First-principles data

Task: estimate the DFT-PBE result for the (11-20) surface plane of SnSiGe2 [R3m, #160] (film thickness: 8.3 Å, termination: H).
Answer: computed lowest direct band-gap energy E_dir 1.160 eV

Task: estimate the PET-MAD-S 1.6+D3(BJ) (machine-learned potential) result for NbMo2ReS8 [Pm, #6] (remark: without LO-TO splitting).
Answer: highest Γ-point phonon frequency 424 1/cm

Q: What does DFT-PBE give for CrIrCoPb [F-43m, #216]?
A: The net magnetization is 1.01 μB/atom.

Q: What does PBE+D4 give for B1 rubidium hydride?
A: The V/N is 26.3 Å3/atom.
As measured, it has a volume of 27.35 Å³/atom (298 K, diffraction).

Task: estimate the DFT-r2SCAN result for the (010) surface plane of orthorhombic dicalcium germanide (9.6 Å thick layer).
Answer: CBM depth below vacuum 2.63 eV

Task: estimate the DFT-PBEsol result for I substituting for S (next to 1 Cd and 3 Zn) in CdZnS2 [P3m1, #156] (x_I = 12.5%).
Answer: length of lattice vector a 4.054 Å, unit-cell parameter c 6.624 Å, average bond length at the dopant site (4 nearest neighbors) 2.926 Å and ΔV/V (per-atom volumes) 7.602 %

Task: estimate the DFT-PBEsol result for W substituting for Mn in MnFe2Al [I4/mmm, #139] (1 out of 8) (remark: doubtful: the moment doesn't fit the electron count, so bands are partly filled on this k-mesh).
Answer: computed HOMO-LUMO gap 0.000 eV

Q: What does DFT-PBE give for the (110) surface plane of Co2CrSi [Fm-3m, #225] (6.0 Å thick layer)?
A: The density of states N(E) averaged over approximately EF ± 0.2 eV is 1.068 states/eV per atom, the spin polarisation of the electronic states near the Fermi level is 49.70 % and the largest local magnetic moment (spin contribution) is 2.469 μB.

Q: What does DFT-PBEsol give for the (10-10) surface of L11 NiCu [R-3m] (4.3 Å film)?
A: The surface energy γ is 2.32 J m⁻².

Task: estimate the DFT-r2SCAN result for a neutral Ta-on-Hf antisite in HfTaNb2N4 [P3m1] (32-atom cell).
Answer: average outward breathing displacement of the defect's nearest neighbours -0.018 Å and largest displacement magnitude among host-lattice atoms 0.018 Å

Q: What does PBEsol+D3 give for a neutral missing In atom (site 2 of 2) in In2GaAl2P5 [Cm, #8] (30-atom simulation cell)?
A: The computed HOMO-LUMO gap is 0.000 eV.

Q: What does DFT-PBEsol give for La2CCl [R-3m]?
A: The length of lattice vector a is 3.814 Å and the unit-cell parameter c is 21.58 Å.
Experimentally, La2CCl (R-3m) has a = 3.878, c = 21.691 Å (diffraction).

Q: What does DFT-PBE give for a neutral S vacancy in zinc-blende ZnS [F-43m] (32-atom cell)?
A: The computed max. energy gap near EF is 2.215 eV and the computed HOMO-LUMO gap is 2.215 eV.
Experimentally, undoped ZnS (cubic, F-43m) has a band gap of 3.8 eV (single crystal).

Task: estimate the DFT-PBE result for Cd substituting for Zn in cubic zinc telluride (1 out of 16).
Answer: length of lattice vector a 6.209 Å, average bond length at the dopant site (4 nearest neighbors) 2.829 Å and ΔV/V (per-atom volumes) 1.338 %

Task: estimate the DFT-PBE result for the (110) surface of Ni3Al4 [C2/m] (10.8 Å film).
Answer: density of states N(E) averaged over approximately EF ± 0.2 eV 0.539 states/eV per atom

Q: What does DFT-r2SCAN give for the (010) surface plane of HfZrO4 (HZO) [Pmmn, #59] (7.2 Å thick layer) (remark: doubtful: it includes the strain energy of another functional's geometry)?
A: The surface energy γ is 1.22 J m⁻².

Q: What does MACE-MPA-0 (machine-learned potential) give for SrCa3Hf2Sn2O12 [P-4, #81]?
A: The V/N is 13.3 Å3/atom.

Q: What does SevenNet-0+D3(BJ) (machine-learned potential) give for the (110) surface of chalcopyrite CuGaTe2 [I-42d] (8.5 Å film)?
A: The surface energy γ is 0.51 J m⁻².

Task: estimate the DFT-r2SCAN result for Ge substituting for Al in wurtzite aluminum arsenide [P63mc, #186] (x_Ge = 12.5%).
Answer: length of lattice vector a 4.029 Å, unit-cell parameter c 6.579 Å, average bond length at the dopant site (4 nearest neighbors) 2.530 Å and ΔV/V (per-atom volumes) 1.070 %

Task: estimate the MACE-MPA-0 (machine-learned potential) result for the (110) surface plane of PtNiSi [F-43m, #216] (7.7 Å thick layer).
Answer: surface energy γ 1.47 J m⁻²

Q: What does PBE+D3(BJ) give for the (11-20) surface of CaFCl [P63/mmc] (7.9 Å film) (remark: doubtful: it includes the strain energy of another functional's geometry)?
A: The surface energy γ is 0.71 J m⁻².

Q: What does DFT-PBEsol give for Na2MgCl4 [Pbam, #55]?
A: The V/N is 21.9 Å3/atom.

Task: estimate the revPBE result for Sn2Sc2Te5 [Cm].
Answer: effective mass of electrons 1.41 m_0

Task: estimate the DFT-PBEsol result for the (11-20) surface plane of GeSi2 [P-3m1, #164] (film thickness: 3.9 Å, termination: H).
Answer: distance between the slab's top and bottom atomic planes, not counting H 1.937 Å and minimum pair distance r_min (H atoms omitted) 2.342 Å